PBEsol predicts that Ag2 Al2 Sr1 [I4/mmm] (remark: without LO-TO splitting) has a top optical phonon of 251 cm-1.
PBEsol gives Ba1 Sb1 Y1 [I4/mmm] a volume of 34 Å³/atom.
LDA gives Co6 Mn1 P4 [P6̄m2] (remark: doubtful: it includes the strain energy of another functional's geometry) an energy of formation of -0.7 eV/atom.
BEEF-vdW gives the (100) face of In1 Sc2 Zr1 [I4/mmm] (13.1 Å film) a surface energy of 1.4 J/m2.
HSE06 predicts that neutral V_{Fe} (site 2 of 2) in Fe6 Hf1 Zn6 [C2/m] (26-atom cell) has a density of states within about 0.4 eV of the Fermi level of 0.374 states/eV per atom, a spin polarisation near the Fermi level of -8.29 %, a net spin moment of the cell of 28.8 μB and a largest spin moment on one atom of 3.105 μB.
PBEsol gives neutral V_{Ag} in Ag1 Cu1 In1 Pd2 [R3m] (35-atom cell, from the pure elements) a defect formation energy of 1.5 eV.
rev-vdW-DF2 gives the (110) face of Mo1 Ta1 W2 [F4̄3m] (4.5 Å film) (remark: doubtful: it includes the strain energy of another functional's geometry) a surface energy of 3.3 J/m2.
PBEsol gives F_{Cl} (site 4 of 4) in Cl7 K1 Mo2 O2 [C2/c] (1 in 14) (remark: doubtful) a theoretical widest gap near the Fermi level of 1.327 eV.
mBEEF predicts that Ge_{Sb} (site 1 of 3) in Al2 In2 P1 Sb3 [Pm] (1 in 12) (remark: doubtful: it includes the strain energy of another functional's geometry) has a substitution energy of 0.5 eV.
HSE06 gives a neutral Pd-on-Ag antisite (next to 4 Ag and 8 Pd) in Pd6Ag5Sn [P2/m] (24-atom cell, from the pure elements) (remark: doubtful: it includes the strain energy of another functional's geometry) a defect formation energy of 0.2 eV.
LDA gives the (010) face of Si1 Y3 [Pnma] (13.6 Å film) a density of states within about 0.2 eV of the Fermi level of 1.254 states/eV per atom.
r2SCAN+rVV10+SOC predicts that Ca2 Pd3 [P4/mbm] (remark: doubtful: the k-mesh, or the interpolation on it, may be too coarse) has a density of states within about 0.2 eV of the Fermi level of 0.322 states/eV per atom.
r2SCANh predicts that Mn_{Au} in Au1 Na3 O2 [P4₂/mnm] (1 in 8) has a theoretical widest gap near the Fermi level of 1.810 eV, a theoretical gap between filled and empty levels of 1.810 eV, a net spin moment of the cell of 4 μB and a largest spin moment on one atom of 3.938 μB.
r2SCAN+SOC gives the (001) surface of TiTaSn [I4/mmm] (7.3 Å film) a work function of 4.1 eV.
HSE06 predicts that Ge7 Si5 Sn2 [P1] has a theoretical widest gap near the Fermi level of 0.865 eV and a theoretical gap between filled and empty levels of 0.865 eV.
r2SCAN+D3(BJ) predicts that neutral Fᵢ in Ba4 P2 S1 [I4₁/amd] (28-atom cell) (remark: doubtful: differences from other cells or methods may come from unequal k-meshes, smearings or other settings) has a largest spin moment on one atom of 0.174 μB.
LDA gives Pt_{Ge} in rutile germanium oxide [P4₂/mnm] (1 in 8) a theoretical widest gap near the Fermi level of 1.343 eV and a theoretical gap between filled and empty levels of 1.343 eV. When undoped GeO2 (rutile, P42/mnm) is measured, the band gap is 4.6 eV (single crystal, spectroscopic ellipsometry).
r2SCAN predicts that neutral V_{In} in In1 Mg2 Nb1 [P4/mmm] (32-atom cell, from the pure elements) has a defect formation energy of 2.9 eV.
HSE06 gives neutral V_{Ge} (site 1 of 3) in Ge5 La2 Pd3 [C2/c] (40-atom cell, from the pure elements) (remark: doubtful: it includes the strain energy of another functional's geometry) a defect formation energy of 1.1 eV.
HSEsol predicts that O8 P2 W1 [P3̄m1] (remark: doubtful) has a hole mass (harmonic mean over directions) of 5.852 m_e.
PBEsol predicts that neutral Xeᵢ in C2 Ta1 Ti3 [R3̄m] (24-atom cell, from the pure elements) has a defect formation energy of 8.5 eV.
PET-OMat-S (machine-learned potential) predicts that the (100) face of Hf1 Pt7 [I4/mmm] (7.9 Å film) has a surface energy of 2.0 J/m2.
HSE06 gives S_{B} in AlB2-type manganese diboride (1 in 16) (remark: doubtful: the cell may not be fully relaxed) a spin polarisation near the Fermi level of 1.86 % and a net spin moment of the cell of 0.414 μB.
PET-MAD-S 1.6 (machine-learned potential) gives Hf2 Mo1 Zn2 [Cmmm] (remark: without LO-TO splitting) a top optical phonon of 266 cm-1.